Simulation summary

| Compound | Space group | System | measured | Theory | Remark | Result |
|---|---|---|---|---|---|---|
| TeO2 | P212121 | - | TeO2 (alpha-TeO2 (paratellurite), P41212): smallest direct gap = 3.79 eV (powder, diffuse reflectance spectroscopy); TeO2 (amorphous): optical gap = 3.79 eV (UV optical absorption) | HSE | - | calculated smallest direct gap 4.17 eV; calculated E$_{gap}$ with SO coupling 3.94 eV |
| monoclinic CuPO$_3$F | P2$_1$/c | - | - | HSE06+D3 | with a line 82% as strong at 1244 cm⁻¹ | position of the strongest IR peak (HSE06) 1127 cm^-1 |
| Bi24V2O41 | P222 | - | - | r²SCAN | - | optical permittivity ε$_{opt}$ 5.60; lowest optical phonon frequency 21 cm^-1; highest phonon frequency at Γ with the non-analytical term correction 819 cm^-1 |
| Ag2S3 | Fdd2 | - | - | HSE | - | optical permittivity ε$_{opt}$ 4.96; lowest Γ-point optical vibrational wavenumber 21 cm^-1; highest phonon frequency at Γ with the non-analytical term correction 488 cm^-1 |
| Nd3AsSe2 | Immm | - | - | r²SCAN+rVV10 | - | G 44 GPa; modulus of elasticity in tension 111 GPa |
| monoclinic Ga$_2$Cu$_2$Te$_3$S | C2 | - | - | r²SCAN | - | V/N 24.9 Å^3/atom |
| pyrite-type SnO$_2$ | Pa$\bar{3}$ | - | SnO2 (rutile, P42/mnm): band gap = 3.8 eV (powder, UV-vis-NIR diffuse reflectance) | HSE | - | calculated energy band gap 2.65 eV |
| Mg5ZnO6 | C2/m | - | - | r²SCAN | - | bulk modulus K 171 GPa |
| tetragonal NiAsO$_4$ | I4$_1$md | - | - | r²SCAN+U | - | G 94 GPa; modulus of elasticity in tension 242 GPa |
| chalcopyrite GaLiTe$_2$ | I$\bar{4}$2d | temperature: 300, grain: 20, mass of: Li, mass: 65.0 | - | Boltzmann equation in r²SCAN, with Li's mass set to 65 | - | wave-like tunneling fraction of the lattice thermal conductivity at 300 K from the Boltzmann transport equation in r2SCAN with the mass of one element altered 2.31 %; Γ$_{4ph}$/Γ$_{total}$ of heat-carrying phonons at 300 K (r2SCAN, BTE, mass of one element changed) 15.1 %; phonon mean free path at 50% cumulative lattice thermal conductivity at 300 K (BTE, r2SCAN, one element's mass changed) 82.7 nm; κ$_L$ along a at 300 K (BTE, r2SCAN, one element's mass modified) 3.27 W m-1 K-1; b-axis lattice thermal conductivity at 300 K (BTE, r2SCAN) with the atomic mass of one element changed 3.27 W m-1 K-1; c-axis lattice thermal conductivity at 300 K from the Boltzmann transport equation in r2SCAN with the atomic mass of one element altered 4.21 W m-1 K-1 |
| Zn5Te4Se | I-4 | no spin | - | r²SCAN+rVV10 | - | mass per unit volume 5.66 g/cc; E$_{coh}$ 2.70 eV per atom |
| monoclinic Sn$_3$Se$_3$S | P2$_1$/m | - | - | r²SCAN+rVV10 | - | G 19 GPa; modulus of elasticity in tension 47 GPa |
| tetragonal In$_2$CuLiSe$_4$(1 1 0) slab | I$\bar{4}$ | - | - | r²SCAN | - | γ$_{surf}$ 0.79 J/m² |
| orthorhombic RhW | Pmma | - | - | r²SCAN | - | current spin polarization P (majority minus minority) 0.00 %; smallest principal plasma frequency 6.28 eV; largest plasma energy ħω_p along any direction 7.40 eV; electron mean free path–resistivity product λρ_0 6.9 10⁻¹⁶ Ω m²; resistivity–mean free path product along the most favorable axis 5.8 10⁻¹⁶ Ω m²; ρλ figure of merit along the least favorable axis 8.1 10⁻¹⁶ Ω m² |
| 1T-SnSe$_2$ | P$\bar{3}$m1 | - | - | AMSET without the carriers' screening of phonons (r²SCAN's bands fitted to HSE06's, with spin-orbit coupling) | - | AMSET thermopower at 600 K for 10¹⁹ cm⁻³ hole doping 468 uV/K; polar optical phonon scattering rate of holes in the pure crystal at 600 K 162.7 per ps; fraction of hole scattering due to polar phonons in the pure crystal at 600 K 84 %; AMSET electrical conductivity at 600 K for a hole concentration of 10¹⁹ cm⁻³ 18 S/cm |
| monoclinic Ga$_2$Ag$_2$Te$_3$Se(3 0 $\bar{1}$) slab | C2 | - | - | r²SCAN+rVV10 | - | γ$_{surf}$ 0.44 J/m² |
| Mg3MnRh4 | Pmmm | - | - | r²SCAN | - | mass per unit volume 7.74 g/cc; signed distance to the hull of all other phases (positive above) 2 meV per atom; E$_{coh}$ 4.24 eV per atom; D(E$_F$) 0.50 per eV per atom |
| Sc3AsSe2 | P-3m1 | - | - | r²SCAN | - | E$_f$ -1.77 eV per atom |
| monoclinic Be$_2$Si$_2$As$_3$P | C2 | temperature: 300, mass of: Si, mass: 72.6 | - | Boltzmann equation in r²SCAN, with Si's mass set to 72.6 | - | average lattice thermal conductivity at 300 K (BTE, r2SCAN) with the atomic mass of one element changed 54.02 W m-1 K-1; phonon thermal conductivity κ$_{ph}$ in the highest-κ direction at 300 K, from the Boltzmann equation with r2SCAN and a modified mass for one element 55.53 W m-1 K-1; r2SCAN BTE phonon thermal conductivity κ$_{ph}$ in the direction of poorest heat conduction at 300 K, with one element assigned a different mass 53.04 W m-1 K-1; lattice thermal conductivity anisotropy κ$_{max}$/κ$_{min}$ at 300 K with one element's mass changed (BTE, r2SCAN) 1.05; isotopically pure average lattice thermal conductivity at 300 K (r2SCAN, BTE, one element's mass changed) 55.81 W m-1 K-1; average phonon linewidth-to-frequency ratio at 300 K from the r2SCAN Boltzmann transport equation with the mass of one element modified 0.28 % |
| monoclinic Cr$_2$Al$_4$Zn$_3$O$_{12}$ | C2/m | - | - | r²SCAN+U | - | bulk modulus K 207 GPa |
| ZnIn2SnO6 | R3 | (0001) surface | - | r²SCAN+rVV10 | may be polar | γ$_{surf}$ 1.38 J/m² |
| V3Re | Fm-3m | (110) surface | - | r²SCAN | - | γ$_{surf}$ 3.04 J/m² |
| orthorhombic GeAs$_2$ | Pbam | - | band gap = 1.06 eV (orthorhombic GeAs2 type) | HSE | - | calculated energy band gap 1.30 eV |
| orthorhombic BiSn$_4$Ba$_3$ | Cmc2$_1$ | - | - | r²SCAN+rVV10 | - | net magnetic moment μ 0.00 Bohr magnetons per atom |